Computed values

Crystal; Space group; Functional; Remark; V/N [Å^3/atom]; lab value
In2SeS; R3m; PET-OMat-S+D3(BJ) (machine-learned potential); -; 28; -
Sn2TiS6; C2/m; PET-OMat-S+D3(BJ) (machine-learned potential); -; 21; -
anatase HfO2; I41/amd; MACE-MPA-0 (machine-learned potential); -; 14; HfO2 (P21/c): volume = 11.53 Å³/atom (diffraction)
TeSe; C2; DFT-PBE; -; 32; -
ordered NbAs1.5P0.5; Cm; PET-OMAD-S (machine-learned potential); -; 17; -
Pt6Si2Ge; P-6; DFT-PBEsol; -; 15; -
Ti2VHfSi8; Cm; PET-MAD-S 1.6 (machine-learned potential); -; 14; -
LiInO; P4/mmm; DFT-PBE; -; 14; -
In2NAs; R3m; DFT-PBEsol; -; 21; -
Pb2SnHfBa4O12; I4/mmm; DFT-PBEsol; -; 15; -
RbC8 (rubidium graphite); P6/mmm; DFT (LDA); -; 13; -
Zr2S3O; Pmc21; SevenNet-l3i5 (machine-learned potential); -; 16; -
CuAuHf4; C2/m; PET-OMAD-S (machine-learned potential); -; 19; -
hcp magnesium; -; PET-OMat-S (machine-learned potential); -; 23; volume = 23.79 Å³/atom (diffraction)
AuCl (gold(I) chloride); I41/amd; DFT (r2SCAN); -; 26; -
HfTiZr2O8; C222; DFT-PBEsol; -; 13; -
MoTiS4; Cm; GFN1-xTB (tight binding); doubtful: it relaxed to a cell whose proportions differ from the given one's by over 8%; 17; -
Zn3SSe2; R3; Stillinger-Weber (force field); -; 22; -
MnFeCo2; Imm2; DFT-PBEsol; -; 11; -
RbHg4As3; P4/mmm; MACE-MPA-0 (machine-learned potential); doubtful: it relaxed to a cell whose proportions differ from the given one's by over 8%; 28; -
TaMo2N3; R32; DFT-PBEsol; -; 10; -
ordered K2Sn0.5Si0.5O3; P21/m; SevenNet-0+D3(BJ) (machine-learned potential); -; 16; -
TlGaTe2 (thallium gallium telluride); I4/mcm; WC; -; 30; volume = 30.48 Å³/atom (diffraction)
ordered Zr0.5Ti0.5WN; Amm2; PET-MAD-S 1.6 (machine-learned potential); -; 13; -